* Fe2As (space group P4/nmm): revPBE lattice constant a 3.760 Å, lattice constant c 5.753 Å [experimental value: a = 3.634, c = 5.985 Å (Cu2Sb type)]
* pyrite-type ZnS2, based on the r2SCAN crystal structure: HISS calculated least direct gap 3.40 eV
* K2B4O7 (space group P-1): r²SCAN+D4 lattice constant a 6.480 Å, lattice constant b 9.532 Å, lattice constant c 10.364 Å, cell angle α 89.46 degrees, cell angle β 77.25 degrees, cell angle γ 78.76 degrees
* A15 Mo3Al: vdW-DF2 energy of formation -0.22 eV per atom
* CsGeB3O7 (space group Pna21), based on the r2SCAN crystal structure: G0W0 from HSE06 calculated least direct gap 8.72 eV [experimental value: band gap = 5.76 eV]
* CsBi4Te6 (space group C2/m), geometry: r2SCAN-rVV10: r²SCAN0 calculated least direct gap 1.39 eV [experimental value: band gap = 0.08 eV (approximate)]
* cubic antiperovskite MgNi3C: LDA spin moment of Ni 0.00 μB
* RbCuZrS3 (space group Cmcm), based on the r2SCAN crystal structure: LC-ωPBE calculated band gap 6.11 eV [experimental value: band gap = 1.44 eV (diffuse reflectance)]
* Bi2Ge3O9 (space group P63/m): optB88-vdW bulk modulus 52 GPa
* Re3B (space group Cmcm): r²SCAN, corrected for spin-orbit coupling energy of formation -0.19 eV per atom
* iron pyrite (FeS2): rev-vdW-DF2 isotropic shear modulus 141 GPa, isotropic Young's modulus 328 GPa, isotropic Poisson's ratio 0.165, elastic constant C11 415 GPa, elastic constant C12 37.7 GPa, elastic constant C13 37.7 GPa [experimental value: shear modulus = 125.8 GPa (pyrite), Young's modulus = 299.9 GPa (pyrite), Poisson's ratio = 0.15 (pyrite), C11 = 361 GPa (cubic, single crystal), C12 = 31 GPa (single crystal, 300 K)]
* cubic Laves phase HoPt2: PBEsol energy of formation -1.12 eV per atom
* Cu2CoSnS4 (space group I-42m): vdW-DF3-opt2 volume 19.2 Å³ per atom [experimental value: volume = 19.63 Å³/atom (diffraction)]
* tetragonal CsO2 (space group I4/mmm): r²SCAN+D3 energy of formation -0.98 eV per atom [experimental value: formation enthalpy = -286.2 kJ/mol (single crystal, 298 K)]
* trigonal Mg3Sb2, geometry: r2SCAN-rVV10: HISS calculated band gap 0.84 eV [experimental value: band gap = 0.82 eV (0 K)]
* HoVO4 (space group I41/amd): r²SCAN0 volume 12.9 Å³ per atom [experimental value: volume = 13.30 Å³/atom (diffraction)]
* beta-CdP2: HSE06 lattice constant a 5.323 Å, lattice constant c 19.860 Å [experimental value: a = 5.29, c = 19.74 Å (tetragonal, ZnP2 type)]
* La4Cu6MnS10 (space group P-1): vdW-DF-cx energy of formation -1.27 eV per atom
* CeNi2Al3 (space group P6/mmm): r²SCAN0 lattice constant a 5.334 Å, lattice constant c 3.992 Å [experimental value: a = 5.329, c = 4.052 Å (polycrystal, powder X-ray diffraction)]
* Fe2TiO4 (space group Imma): PBEsol volume 10.3 Å³ per atom [experimental value: Fe2TiO4 (Fd-3m): volume = 11.14 Å³/atom (diffraction)]
* Gd2O3 (space group Ia-3): PBE0 net moment 0.00 μB per atom
* Cs2W3O9(TeO3) (space group P63): revPBE (remark: of the electrons alone, at long wavelengths) refractive index 2.00, birefringence 0.221
* δ-Er2S3 (space group P21/m): PBE0 (remark: 4f levels left out) calculated band gap 3.01 eV [experimental value: band gap = 2.58 eV (monoclinic, single crystal)]
* hexagonal HfB2: PBE energy of formation -1.01 eV per atom [experimental value: formation enthalpy = -80 kcal/mol (298 K)]